Simulation summary

In the lab, Bi (phase not stated) shows a mean surface energy of 0.501 J/m² (509 to 518 K). The (11-20) surface of rhombohedral Bi [R-3m] (9.0 Å thick film) was studied in DFT (PBEsol), where its surface energy equals 0.43 J/m². AlGaS3 [Cm] was studied in DFT (PBEsol) (remark: doubtful), where its hole mass (harmonic mean over directions) equals 1.022 m_e. A neutral vacant P site (Va_P) (next to 1 Ga and 3 In) in As2Ga3In2P3 [Cm] (30-atom supercell, referenced to the pure elements) was studied in DFT (r2SCAN) (remark: doubtful: it includes the strain energy of another functional's geometry), where its defect formation energy equals 3.05 eV. Within DFT (r2SCAN), Se incorporated on the Cl sublattice (Se_Cl) in Cl6Cs2Pt [Fm-3m] (1/24 substitution) is found to have a net spin moment of the cell of 1 μB and a largest spin moment on one atom of 0.457 μB. A sheet of WTeSe [Pm] (2 layers) was studied in DFT (LDA), where its work function equals 4.75 eV. Within DFT (r2SCAN), the (010) surface of Pb6S5Se [C2/m] (12.8 Å thick film) (remark: doubtful: it includes the strain energy of another functional's geometry) is found to have a surface energy of 0.37 J/m². Within DFT (PBE), the (100) surface of Co2Fe3Ni [Cmmm] (3.9 Å thick film) is found to have a density of states within about 0.2 eV of the Fermi level of 0.882 states/eV per atom, a spin polarisation near the Fermi level of -67.23 % and a largest spin moment on one atom of 2.923 μB. Within SCAN, N incorporated on the O sublattice (N_O) (site 6 of 6) in K3Nb2O9Ta [Cm] (11.1% N substitution) is found to have a net spin moment of the cell of 1 μB and a largest spin moment on one atom of 0.618 μB. Lu substituting for La in LaMn2Li3 [P6/mmm] (1 in 6) was studied in DFT (PBEsol), where its substitution energy equals 0.25 eV. A sheet of GaInSe2 [P63mc] (1L) was studied in HSE06@PBE, where its calculated band gap equals 2.34 eV. In experiments on bulk CoFe (phase not stated), the band gap is 0 eV (metallic, no gap). The (010) surface of CoFe [Cmmm] (4.0 Å thick film) was studied in RPBE, where its calculated band gap equals 0.00 eV. GeNiRu3Si [Pmn21] was studied in DFT (LDA), where its density of states within about 0.4 eV of the Fermi level equals 0.826 states/eV per atom. In the lab, the (110) surface of SeZn (F-43m) shows an electron affinity of 4.12 eV ((110) face, photoemission ionisation energy minus band gap). Within LDA+U, the (110) surface of SeZn (16.2 Å thick film) is found to have an electron affinity of 4.49 eV. Within DFT (PBEsol), Br incorporated on the S sublattice (Br_S) in cubic SZn (6.25% Br substitution) is found to have a lattice constant a of 5.411 Å, a mean distance from the doped site to its 4 nearest neighbours of 2.630 Å and a change in volume per atom of 3.155 %. Within DFT (PBE), the (11-20) surface of PbSe2Ta [P-6m2] (3.5 Å thick film) (remark: doubtful) is found to have a density of states within about 0.2 eV of the Fermi level of 0.504 states/eV per atom. The (101) surface of CuO [P42/mmc] (10.3 Å thick film) was studied in DFT (PBE), where its surface energy equals 0.59 J/m². InGaNAs [R3m] was studied in PBE+D3, where its density of states within about 0.2 eV of the Fermi level equals 0.298 states/eV per atom. A neutral O vacancy (site 8 of 8) in Zn3Al2SnO8 [Cm] (28-atom cell) was studied in DFT (r2SCAN), where its mean outward shift of the defect site's first shell of neighbours equals -0.108 Å and its largest shift of a host atom equals 0.279 Å. The (010) surface of B2ScV [P21/m] (7.6 Å thick film) was studied in DFT (PBE), where its density of states within about 0.2 eV of the Fermi level equals 0.727 states/eV per atom. Measurements on O2Ti (P42/mnm) find an ionisation energy of 7.36 eV (single crystal, (001) face, photoelectron spectroscopy). The (001) surface of α-PbO2-type O2Ti (9.8 Å thick film) was studied in LDA+U, where its ionization potential equals 7.06 eV. Al2InGaN4 [Cm] was studied in DFT (PBEsol), where its mean electron mass equals 0.19 electron masses. Within DFT (LDA), a sheet of BiI6Sb [P312] (3-layer slab) is found to have an electron affinity of 4.38 eV. The (100) surface of In3Mg [I4/mmm] (11.5 Å thick film) was studied in DFT (r2SCAN), where its density of states within about 0.2 eV of the Fermi level equals 0.359 states/eV per atom. A neutral vacant Cu site (Va_Cu) in delafossite CuO2Sc [R-3m] (28-atom supercell, referenced to the pure elements) was studied in MACE-MPA-0 (machine-learned potential), where its defect formation energy equals 0.81 eV. Within bond-order (force field), Cd5Se4Te [I-4m2] is found to have a lowest optical phonon at the zone centre (negative if imaginary) of 42.45 cm⁻¹. As measured, Na3Sb (P63/mmc) has a = 5.366 Å (Na3As type). hexagonal Na3Sb [P63/mmc] was studied in DFT (r2SCAN), where its lattice constant a equals 5.326 Å and its lattice constant c equals 9.487 Å. Within DFT (PBE), a neutral O interstitial in IrRhPt6 [P-6m2] (24-atom cell) (remark: doubtful: the cells may differ in a second way, such as a distortion that only some of them made, so their differences needn't come from the stated change) is found to have a density of states within about 0.4 eV of the Fermi level of 1.062 states/eV per atom. P incorporated on the S sublattice (P_S) (site 5 of 6) in S3Sb4Se3 [Pm] (1/12 substitution) was studied in PBE+D3(BJ), where its substitution energy equals 1.66 eV. A neutral vacant P site (Va_P) (5-fold site) in β-P2W (36-site supercell, μ_P at the P-rich limit) was studied in WC (remark: doubtful: it includes the strain energy of another functional's geometry), where its defect formation energy equals 3.60 eV. A sheet of S4SnZr [P2/m] (2-layer slab) was studied in rVV10, where its electron affinity equals 6.55 eV. A neutral vacant Ti site (Va_Ti) in O9Sr3Ti2Zr [P-3m1] (30-site supercell) was studied in DFT (LDA), where its mean outward shift of the defect site's first shell of neighbours equals 0.058 Å and its largest shift of a host atom equals 0.312 Å. IrNbSi [Pnma] was studied in PET-OMAD-S (machine-learned potential), where its energy of formation equals -0.90 eV per atom.